Ag<sub>5</sub>PdSn<sub>2</sub> (Pmm2, #25)
functional: PET-OMAD-S (machine-learned potential)
atomic volume: 17.6 Å^3/atom

divanadium carbide (P-3m1, #164)
functional: DFT-LDA
atomic volume: 10.3 Å^3/atom
expt.: V2C (Pbcn): volume 10.99 Å³/atom (diffraction)

simple cubic antimony
functional: r2SCAN meta-GGA
atomic volume: 29.4 Å^3/atom
expt.: volume 31.55 Å³/atom (diffraction)

RuPtNi<sub>2</sub>Al<sub>8</sub> (C2, #5)
functional: revPBE
atomic volume: 15.4 Å^3/atom

BaSrRu2O6 (Imm2)
functional: MACE-MPA-0 (machine-learned potential)
remark: without LO-TO splitting
highest Γ-point phonon frequency: 568 1/cm

CdSn5Se6 (Pmm2)
functional: DFT-LDA
remark: doubtful: it includes the strain energy of another functional's geometry
ΔH<sub>f</sub>: -0.44 eV atom⁻¹

AlBN<sub>2</sub> (Amm2, #38), under an applied pressure of 0.5 GPa
functional: r2SCAN meta-GGA
remark: doubtful
harmonic average of the effective mass of holes over crystal directions: 1.846 m_e

wurtzite indium antimonide, +1% (11-20) biaxial strain
functional: MACE-MPA-0 (machine-learned potential)
lowest ω<sub>opt</sub>(Γ) (< 0 if imaginary): 35.76 1/cm

Ge<sub>2</sub>SbS<sub>2</sub>I<sub>3</sub> (Cmcm, #63), under an applied pressure of 0.5 GPa
functional: rev-vdW-DF2
electron effective mass m*: 0.21 m_e

ordered CuGa<sub>0.25</sub>Al<sub>1.75</sub> (R3m, #160)
functional: DFT (PBE)
remark: doubtful: it includes the strain energy of another functional's geometry
ΔH<sub>f</sub>: -0.17 eV atom⁻¹

HfWO<sub>5</sub> (Pm, #6), -2% (001) biaxial strain
functional: DFT (PBEsol)
first-shell O bond distance (max.): 2.118 Å
(001) out-of-plane strain: 0.951 %

rhombohedral lanthanum ferrite, under an applied pressure of 6 GPa
functional: DFT (PBEsol)
atomic volume: 11.4 Å^3/atom
expt.: LaFeO3 (Pnma) at ambient pressure: volume 12.14 Å³/atom (275 K, diffraction)

MoZrSe<sub>4</sub> (P-6m2, #187), -1% (0001) biaxial strain
functional: DFT-LDA
strain energy per atom: 2.581 meV per atom
mean in-plane stress σ<sub>∥</sub> (positive = tensile): -1.976 GPa

AgAsO<sub>2</sub> (C2, #5), +1.5% [001] uniaxial strain
functional: PW91
atomic volume: 17.6 Å^3/atom

CsCl-type AuLu
functional: DFT (PBEsol)
bulk modulus B: 109 GPa

NbMoS<sub>4</sub> (R3m, #160), -0.8% [1-100] uniaxial strain
functional: GFN1-xTB (tight binding)
atomic volume: 16.7 Å^3/atom

ScGaO3 (P63/mmc), -2.4% biaxial strain in the (11-20) plane
functional: r2SCAN meta-GGA
(11-20) out-of-plane strain: 2.519 %

bismuth arsenate (Cmmm, #65)
functional: DFT (PBEsol)
remark: doubtful: it includes the strain energy of another functional's geometry
ΔH<sub>f</sub>: -0.98 eV atom⁻¹
expt.: BiAsO4 (phase not stated): formation enthalpy -795.21 kJ/mol, or -1.3736 eV/atom (298.15 K)

Ca<sub>2</sub>TiNbO<sub>6</sub> (P4/mmm, #123)
functional: SevenNet-0 (machine-learned potential)
C44: 53.89 GPa

lithium metathioborate (I-42d, #122)
functional: DFT (PBE)
lowest ω<sub>opt</sub>(Γ) (< 0 if imaginary): 158.6 1/cm

Ta<sub>2</sub>NbC<sub>3</sub> (I4/mmm, #139)
functional: PET-OMAD-S (machine-learned potential)
remark: without LO-TO splitting
highest Γ-point phonon frequency: 635 1/cm

SnGeSi<sub>2</sub>O<sub>8</sub> (C2, #5)
functional: DFT (PBE)
harmonic average of the effective mass of holes over crystal directions: 3.498 m_e

NaCu<sub>3</sub>Ru<sub>2</sub>S<sub>6</sub> (C2/m, #12), [100]–[010] shear strain: +2.25%
functional: DFT (PBE)
mean NN distance: 2.237 Å
shortest Na nearest-neighbour distance: 2.801 Å
first-shell Na bond distance (max.): 2.895 Å

LaOH (Fddd, #70), under an applied pressure of 3 GPa
functional: HSE06 hybrid DFT
computed smallest direct gap: 3.314 eV